Calculated properties

| Formula | Space group | measured | Method | Volume per atom [Å³ per atom] |
|---|---|---|---|---|
| MgHg2CdSe4 | I-42m | - | DFT-HSE06 | 28.5 |
| TlGdW2O8 | C2/c | - | r2SCAN+U | 13.6 |
| Rb₂Sn₃O₇ | Pnma | - | DFT-HSE06 | 14.8 |
| Ce2CoSi2 | C2/m | - | DFT-r2SCAN | 20.1 |
| ErHSe | P6̄m2 | - | r2SCAN+rVV10 | 15.8 |
| Ti₂CdC MAX phase | - | - | DFT-r2SCAN | 14.9 |
| Cd₅TeS₄ | I4̄ | - | HSE06+D3 | 26.1 |
| In₅As₃S₃ | Pmm2 | - | DFT-r2SCAN | 28.6 |
| AlSiCN | P3m1 | - | DFT-r2SCAN | 10.4 |
| CaBi2Ta2O9 | Cmc21 | volume 13.21 Å³/atom (diffraction) | DFT-HSE06 | 13.5 |
| antiperovskite Mn₃IrN | - | volume 11.98 Å³/atom (diffraction) | DFT-r2SCAN | 12.1 |
| Sb2Se2S | Pnma | - | r2SCAN+rVV10 | 26.4 |